{"formula": "TaFeP", "sg": "Pnma, no. 62", "xc": "LDA", "calculated density [g/cc]": 12.27, "electronic density of states at the Fermi level N(EF) [per eV per atom]": 0.24}
{"formula": "AgBi2O2Br3", "sg": "I4/mmm, no. 139", "xc": "r2SCANh", "magnetization M [μ_B/atom]": 0.00}
{"formula": "Tl2Se", "sg": "Cmc21, no. 36", "xc": "r2SCAN+rVV10", "calculated density [g/cc]": 8.45, "energy relative to the most stable decomposition products [meV atom⁻¹]": 19, "atomization energy per atom [eV/atom]": 2.87, "experiment": "Tl2Se (phase not stated): cohesive energy 2.37 eV per atom (heats of formation); Tl2Se (tetragonal, P4/n): density 9.05 g/cm³"}
{"formula": "Cs2Ge2O3", "sg": "I213, no. 199", "xc": "HSE06", "theoretical band gap [eV]": 2.40}
{"formula": "KReCl5", "sg": "C2/c, no. 15", "xc": "r2SCAN", "formation energy [eV/atom]": -1.23}
{"formula": "Sr2CoMnO5", "sg": "Ima2, no. 46", "xc": "r2SCAN+U", "theoretical band gap [eV]": 1.15}
{"formula": "Na2MnH2O", "sg": "R3m, no. 160", "xc": "r2SCAN", "formation energy [eV/atom]": -0.85}
{"formula": "Rb2FeScO4", "sg": "Pc, no. 7", "xc": "r2SCAN+rVV10", "calculated density [g/cc]": 3.88, "energy relative to the most stable decomposition products [meV atom⁻¹]": 66, "atomization energy per atom [eV/atom]": 5.12}
{"formula": "CeMn3Cr4O12", "sg": "Im-3, no. 204", "xc": "r2SCAN+U", "G-modulus [GPa]": 115, "E [GPa]": 293}
{"formula": "CaSO4·2H2O", "sg": "C2/c", "xc": "the RPA on the volume (on PBEsol's orbitals)", "V0 (RPA) [Å³/atom]": 10.29, "experiment": "volume 10.32 Å³/atom (diffraction)"}
{"formula": "BeThF6", "sg": "I-4", "xc": "r2SCAN", "atomic volume [Å³/atom]": 15.5}
{"formula": "GeI4Br", "sg": "P-1, no. 2", "xc": "r2SCAN+D4", "calculated density [g/cc]": 4.31}